Simulation summary

- Bi2RuFeO6 (Pmm2), +0.5% biaxial strain in the (100) plane: rev-vdW-DF2 (remark: doubtful) magnetic moment per atom 0.33 μB per atom
- MnCl2 (C2/m), +2% uniaxial strain along [100], other dimensions held: rev-vdW-DF2 avg. NN distance rNN 2.523 Å, minimum distance from Cl to its nearest neighbors 2.523 Å, maximum distance from Cl to its first-shell neighbors 2.555 Å
- Sc4HfZrO10 (Amm2, No. 38), (001) plane strained biaxially by -0.5%: MACE-MPA-0+D3(BJ) (machine-learned potential) strain energy 0.626 meV per atom, average in-plane stress (tensile positive) -1.480 GPa
- InMnVO6 (P42nm, No. 102): PBE+U lattice parameter along the a axis 4.664 Å, unit-cell edge length c 9.092 Å
- RuFeBr6, nanosheet, under an in-plane biaxial strain of +0.8%: DFT (PBE) density of states within about 0.2 eV of the Fermi energy 1.144 states/eV per atom, spin polarization P close to the Fermi level -1.31 %, largest local spin magnetic moment μ_spin 3.516 μB
- ScAlBN3 (P3m1, No. 156): r2SCAN meta-GGA (remark: doubtful) me* 2.21 m0
- MoReS4 (Cm), +0.5% biaxial strain in the (100) plane: PBE+D3(BJ) maximum distance from Mo to its first-shell neighbors 2.447 Å, perpendicular strain ε⊥ along the (100) normal -0.380 %
- Hf3ZrSe8, nanosheet, under an in-plane biaxial strain of +0.75%: r2SCAN meta-GGA strain energy 1.150 meV per atom, average in-plane stress (tensile positive) 0.653 N/m
- CrN (I4/mmm), +2.25% shear strain between [110] and [001]: DFT (PBE) largest local spin magnetic moment μ_spin 2.254 μB, strain energy 1.409 meV per atom, τ 2.120 GPa [experiment: unstrained CrN (orthorhombic antiferromagnetic, Pnma): ordered moment 2.36 μB (for Cr, neutron diffraction)]
- AlCu (R-3m, No. 166), lattice fixed to that of PtCu: DFT (PBEsol) ρλ perpendicular to the c-axis 7.494 10⁻¹⁶ Ω m², ρ × λ parallel to the c axis 9.871 10⁻¹⁶ Ω m²
- NbCo6Ge6 (P6/mmm, No. 191): RPBE (remark: doubtful: it includes the strain energy of another functional's geometry) formation energy -0.17 eV per atom
- IrCuAl6 (P-6m2, No. 187): PET-OMat-S (machine-learned potential) (remark: without LO-TO splitting) top zone-centre optical mode 378 cm-1
- Sn2OF2 (C2/m, No. 12), (100) plane strained biaxially by -1.6%: rev-vdW-DF2 lattice parameter along the a axis 9.328 Å, cell parameter along the b axis 7.779 Å, unit-cell edge length c 5.096 Å, mass density 5.284 g cm⁻³, avg. NN distance rNN 2.137 Å, minimum distance from O to its nearest neighbors 2.078 Å [experiment: Sn2OF2 (C2/m): a = 9.296, b = 8.076, c = 5.074 Å (diffraction structure determination, on the paper's own axes); unstrained Sn2OF2 (C2/m): density 5.11 g/cm³ (single crystal, measured density)]
- Se (P3121, No. 152): PBEsol+D3 elastic stiffness coefficient c33 107.0 GPa, elastic stiffness coefficient c44 47.78 GPa, polycrystalline Poisson's ratio ν (Hill average) 0.231, aggregate compressional wave velocity VP 3.690 km/s, polycrystalline transverse sound velocity 2.181 km/s, θD from the mean sound velocity 249.1 K [experiment: Se (amorphous): Poisson's ratio 0.327 (derived from measured elastic constants), longitudinal speed of sound 1.83 km/s, transverse speed of sound 0.96 km/s (290 K); Se (γ): Debye temperature 152 K (calorimetric)]
- Pb8SSe7 (Pmmm, No. 47): r²SCAN+rVV10 (remark: doubtful) reciprocal of the direction-averaged inverse hole effective mass 0.124 m0
- GaAlP2 (Pmn21, No. 31): DFT (PBEsol) mass density 3.246 g cm⁻³, avg. NN distance rNN 2.358 Å, lattice parameter along the a axis 3.847 Å, cell parameter along the b axis 6.664 Å, unit-cell edge length c 6.332 Å, mean P-site bond distance (CN = 4) 2.362 Å
- InScO3 (R-3, No. 148): MACE-MPA-0 (machine-learned potential) formation energy -2.69 eV per atom
- B2 MnPd: DFT (PBEsol) (remark: not the ground state) volume 14.5 Å3/atom [experiment: volume 15.63 Å³/atom (diffraction)]
- NiGe (Pm-3m, No. 221): PBE+SOC density of states within about 0.2 eV of the Fermi energy 0.531 states/eV per atom, average Fermi velocity 6.235 10⁵ m/s
- willemite-II Si3N4, -1.5% equibiaxial strain in (001), other strain components zero: GFN1-xTB (tight binding) strain energy 7.210 meV per atom, average in-plane stress (tensile positive) -7.611 GPa
- Co2Ni2Al3 (R-3m, No. 166): PET-OMat-S (machine-learned potential) volume 12.4 Å3/atom
- MnFeSb (P-62m), on the lattice of MnFeAs: SCAN magnetic moment per atom 1.50 μB per atom
- ZnAl2SiO6 (P4/mmm, No. 123): r2SCAN meta-GGA formation energy -1.37 eV per atom
- In2AsP (P-4m2): PBE0 calculated minimum vertical band gap 1.267 eV